Simulation summary

Calculations on rock-salt germanium(II) selenide with DFT-PBE yield a volume of 22.6 Å³/atom. As measured, GeSe (Pnma) has a volume of 22.91 Å³/atom (diffraction).
With rev-vdW-DF2, we obtain for SiC (carborundum) (Pmma) a volume of 10.8 Å³/atom. In the lab, SiC (24-layer polytype, R3m) shows a volume of 10.37 Å³/atom (diffraction).
Calculations on wurtzite cadmium monosulfide (P = 4 GPa) with rev-vdW-DF2 yield a volume of 24.6 Å³/atom. Experimentally, CdS (P63mc) at ambient pressure has a volume of 25.12 Å³/atom (diffraction).
Calculations on Zn4Se2STe (Pm) (ε_biax = +1.5% in the (010) plane) with PET-MAD-S 1.6 (machine-learned potential) yield a volume of 23.8 Å³/atom.